Computed values

DFT-LDA predicts that TiSnTaSe$_{6}$ in #156 has a density of states within about 0.2 eV of the Fermi level of 0.349 states/eV per atom.
r2SCAN meta-GGA gives Mg3P2O8 in Cmce a volume of 9.8 Å³/atom. Experiment gives Mg3P2O8 (P21/c) a volume of 12.24 Å³/atom (296 K, diffraction).
r2SCAN0 predicts that Sn$_{3}$SeTe$_{2}$ in #15 has a calculated smallest direct gap of 0.442 eV.
DFT (PBEsol) gives CaSb$_{2}$RuO$_{6}$ in #146 (uniaxial strain ∥ [0001]: -4.5%, transverse dimensions constant) a density of states within about 0.2 eV of the Fermi level of 0.454 states/eV per atom, a spin polarisation near the Fermi level of -73.85 %, a largest spin moment on one atom of 1.069 μB, an energy relative to the unstrained cell of 4.690 meV/atom and a uniaxial stress, positive in tension of -2.593 GPa.
r2SCAN meta-GGA predicts that Ru$_{2}$NiAl in #225 (+0.5% (001) biaxial strain) has a density of states within about 0.2 eV of the Fermi level of 1.098 states/eV per atom, a mean Fermi velocity of 2.794 10⁵ m/s, an energy relative to the unstrained cell of 0.484 meV/atom and a mean in-plane stress, positive in tension of 1.306 GPa.
HSE06+D3 gives Sn$_{4}$GeS$_{4}$Se$_{6}$ in #156 ([0001] axis strained uniaxially by +3.6%) a lattice constant a of 3.696 Å, a lattice constant c of 32.20 Å, a density of 5.011 g/cm³, a mean distance to the nearest neighbour of 2.602 Å, a shortest distance from Se to its first shell of neighbours of 2.570 Å and a longest distance from Se to its first shell of neighbours of 2.670 Å.
DFT-LDA predicts that LT-TiPtGe (under +2.4% shear between [001] and [110]) has a calculated smallest direct gap of 1.671 eV.
r2SCAN meta-GGA gives Ti6IrNi in Pm-3 a volume of 15.3 Å³/atom.
HSE06 hybrid DFT predicts that fergusonite YNbO4 in C2/c (-2.25% biaxial strain in the (010) plane, other dimensions held) has a mean distance to the nearest neighbour of 1.928 Å, a shortest distance from Nb to its first shell of neighbours of 1.835 Å and a longest distance from Nb to its first shell of neighbours of 1.903 Å.
rSCAN predicts that TaS$_{2}$ in #14 (remark: doubtful: it includes the strain energy of another functional's geometry) has an energy of formation of -1.08 eV/atom. As measured, TaS2 (phase not stated) has a formation enthalpy of -84.6 kcal/mol, or -1.22 eV/atom (298 K).
r2SCAN meta-GGA predicts that CaNaAuGeS$_{4}$ in #5 (-4.5% (010) biaxial strain, out-of-plane dimension fixed) has a hole mass (harmonic mean over directions) of 0.826 m_e and a mean in-plane stress, positive in tension of -5.584 GPa.
DFT (PBEsol) gives Nb$_{2}$InO$_{6}$ in #12 a volume of 13.4 Å³/atom.
rev-vdW-DF2 gives C$_{6}$H$_{11}$NO$_{2}$ in #2 a calculated smallest direct gap of 4.936 eV.
LAK predicts that Sn2ZnN in P63/mmc (on the lattice of Ti2ZnN) has a density of states within about 0.2 eV of the Fermi level of 0.283 states/eV per atom.
GFN1-xTB (tight binding) predicts that B$_{4}$NP$_{2}$As in #6 has a bulk modulus of 187 GPa.
r2SCAN meta-GGA gives Hf$_{6}$NO in #147 (-1% (0001) biaxial strain) a lattice constant a of 5.508 Å, a lattice constant c of 15.55 Å, a density of 13.43 g/cm³, a mean distance to the nearest neighbour of 2.223 Å, a shortest distance from N to its first shell of neighbours of 2.211 Å and a longest distance from N to its first shell of neighbours of 2.230 Å.
HSE06 hybrid DFT gives CrMnAs$_{2}$ in #31 (-0.5% (100) biaxial strain) (remark: doubtful: it relaxed to a cell whose proportions differ from the given one's by over 8%) a net moment of 1.75 μB/atom.
PBEsol+SOC predicts that Bi$_{6}$In$_{2}$N in #225 has a calculated band gap of 0.00 eV.
rev-vdW-DF2 gives SnSi4C in P3m1 a volume of 18.2 Å³/atom.
TASK gives Sc5Co4Ga in P4/mmm a net moment of 0.15 μB/atom.
DFT (PBEsol) gives Mn$_{5}$Te$_{4}$ in #87 an energy of formation of -0.05 eV/atom.
DFT (PBEsol) predicts that Rh$_{2}$Pt$_{5}$ in #12 ([100] axis strained uniaxially by -1%) has a volume of 14.5 Å³/atom.
r2SCAN+D3(BJ) predicts that C$_{4}$H$_{5}$BrClN$_{3}$ in #2 (under 0.5 GPa pressure) has a longest distance from Br to its first shell of neighbours of 1.880 Å and a change in volume of -3.434 %.
rev-vdW-DF2 gives SeOI$_{2}$ in #14 (under 1 GPa pressure) a mean electron mass of 0.77 m_e.